First-principles data

Formula	Symmetry	System	Functional	Remark	Result	measured
B2 rhodium aluminide	Pm-3m	-	AM05	-	DOS near E_F (about ±0.4 eV) 0.320 states/eV per atom	-
hafnium tantalum carbide (HfTaC2)	P4/nmm	superlattice, 2/2 stacking	PBEsol	-	DOS near E_F (about ±0.4 eV) 0.247 states/eV per atom; Hill-averaged shear modulus G_H 221.9 GPa; Hill-averaged Young's modulus 532.2 GPa; Poisson's ratio (Hill) 0.199; longitudinal sound velocity v_l (polycrystalline) 6.540 km s⁻¹; polycrystalline transverse sound velocity 4.009 km s⁻¹	HfTaC2 (alloy, Fm-3m): Young's modulus 549 GPa (95.7% dense)
face-centered cubic aluminum	-	-	PBEsol	-	DOS near E_F (about ±0.4 eV) 0.400 states/eV per atom; unscreened plasma energy averaged over polarisation directions 12.45 eV; ρ × λ (directional average) 5.007 10⁻¹⁶ Ω m²	plasma energy 12.3 eV (Drude fit to optical data), product of resistivity and mean free path 7.6 10⁻¹⁶ Ω m² (single crystal, by Fuchs' model, residual resistivity against thickness)
diamond-cubic germanium	Fd-3m	-	PBE+D3	-	DOS near E_F (about ±0.4 eV) 0.042 states/eV per atom; Hill-averaged shear modulus G_H 44.66 GPa; Hill-averaged Young's modulus 106.5 GPa; C11 102.7 GPa; C12 35.34 GPa; C44 53.96 GPa	shear modulus 54.8 GPa, Young's modulus 131.7 GPa (298 K), C11 129.8 GPa (single crystal, 298 K), C12 48.3 GPa (single crystal, 300 K), C44 66.8 GPa (diamond cubic, single crystal, 298 K, n-type, 45 ohm cm)
Li	Im-3m	-	PBEsol	-	DOS near E_F (about ±0.4 eV) 0.485 states/eV per atom; Hill-averaged shear modulus G_H 4.31 GPa; Hill-averaged Young's modulus 11.70 GPa; C11 14.69 GPa; C12 13.20 GPa; C44 11.04 GPa	shear modulus 4.24 GPa (bcc, 298 K), Young's modulus 11.5 GPa (bcc), C11 13.5 GPa (bcc, 298 K), C12 11.44 GPa (bcc, single crystal, 298 K), C44 10.8 GPa (bcc, single crystal, 78 K, adiabatic)
L12 AuPd3	Pm-3m	-	PBEsol	doubtful	DOS near E_F (about ±0.4 eV) 1.181 states/eV per atom	-
B2 ruthenium aluminide	-	-	WC	-	DOS near E_F (about ±0.4 eV) 0.740 states/eV per atom	-
PtCu3	Pm-3m	-	revPBE	-	DOS near E_F (about ±0.4 eV) 0.410 states/eV per atom	-
D022 TaAl3	I4/mmm	-	PBE	-	DOS near E_F (about ±0.4 eV) 0.197 states/eV per atom	-
PdAsS	P213	on the lattice of NiAsS	PBEsol	-	DOS near E_F (about ±0.4 eV) 0.417 states/eV per atom	-
bcc vanadium	-	-	PBE	-	DOS near E_F (about ±0.4 eV) 1.587 states/eV per atom	-
B2 nickel monoaluminide	-	-	LAK	-	DOS near E_F (about ±0.4 eV) 0.447 states/eV per atom	-